Computed values

DD-r²SCANH predicts that trigonal Pt2S8Se2Sn3 (P3m1) (-1.5% strain applied along the [11-20] axis) has a calculated energy band gap of 1.21 eV.
As measured, unstrained Ag (Fm-3m) has a band gap of 0 eV (a metal, no gap). HSE06 hybrid DFT predicts that hcp Ag ([0001]–[11-20] shear strain: +6.75%) has a calculated energy band gap of 0.00 eV.
HSE06 hybrid DFT predicts that rhombohedral ordered Hg0.4Zn0.6S0.4Te0.6 (R3m) has a calculated energy band gap of 0.23 eV.
SOGGA gives orthorhombic AgAuCu (Imm2) a calculated energy band gap of 0.00 eV.
Experiment gives unstrained AgInS2 (chalcopyrite, I-42d) a band gap of 1.9 eV. DFT (PBEsol) gives trigonal AgInS2 (P3m1) (lattice fixed to that of AgInSe2) a calculated energy band gap of 0.00 eV.
MS0 gives rhombohedral GaLuO3 (R-3c) a calculated energy band gap of 4.31 eV.
HSE06 hybrid DFT predicts that tetragonal ordered Cs0.5K0.5HI2 (I422) (P = 2 GPa) has a calculated energy band gap of 4.56 eV.
HSE06+D3(BJ) gives Sc2SiGeS6 (R3) (on the lattice of Sc2SiGeSe6) a calculated energy band gap of 2.15 eV.
HSE06 hybrid DFT predicts that monoclinic CdMg4S6Zn (C2/m) has a calculated energy band gap of 2.63 eV.
HSE06 hybrid DFT predicts that Sc3Pd2Ga3Si (P-62m) has a calculated energy band gap of 0.00 eV.
In the lab, In0.5Al0.5P (alloy, F-43m) shows a smallest direct gap of 2.61 eV (film, 6e+17 carriers per cm³, p-type cladding layer in laser structure, photoreflectance). DFT-LDA predicts that trigonal ordered In0.5Al0.5P (P3m1) (-0.75% strain applied along the [0001] axis) has a calculated energy band gap of 1.37 eV.
HSE06 hybrid DFT predicts that tetragonal CoLaP (I4_1md) (lattice fixed to that of LaRhP) (remark: doubtful) has a calculated energy band gap of 0.22 eV.
WC predicts that ScAlN2 (C2/m) has a calculated energy band gap of 0.69 eV.
HSE06 hybrid DFT predicts that tetragonal AgCuSc2Se4 (I-4) (P = 4 GPa) has a calculated energy band gap of 2.26 eV.
GW (G0W0 from HSE06) predicts that Ag2In2TeSe3 (C2) has a calculated energy band gap of 0.99 eV.
HISS predicts that anti-CdI2-type OTi2 (P-3m1) (-1% strain applied along the [1-100] axis) has a calculated energy band gap of 0.00 eV.
HSE06 hybrid DFT predicts that tetragonal HgNaO4Sb (I-4) (remark: doubtful: it relaxed to a cell whose proportions differ from the given one's by over 8%) has a calculated energy band gap of 2.81 eV.
When unstrained FeSi (P213) is measured, the band gap is 0.06 eV (electrical transport). HSE06 hybrid DFT gives cubic FeSi (Pm-3m) (+2% biaxial strain parallel to (110)) a calculated energy band gap of 0.00 eV.
r²SCAN+D3(BJ)-ATM gives tetragonal BeLi2SiTe4 (I-4) a calculated energy band gap of 1.76 eV.
DFT-LDA gives SnGe3 (P3m1) (-3% uniaxial strain along [11-20], other dimensions held) a calculated energy band gap of 0.00 eV.
GFN1-xTB (tight binding) gives AgCu2I4 (P-42m) (+1.2% biaxial strain in the (001) plane) a calculated energy band gap of 0.00 eV.
HSE06 hybrid DFT predicts that orthorhombic Al2Ir2NiTa3Zn (Amm2) has a calculated energy band gap of 0.00 eV.
evGW0@r²SCAN predicts that trigonal BeCd2Te3 (P3m1) (+2.4% biaxial strain parallel to (0001)) has a calculated energy band gap of 2.19 eV.
evGW0@PBEsol predicts that trigonal CdO6TeTi (P312) has a calculated energy band gap of 4.36 eV.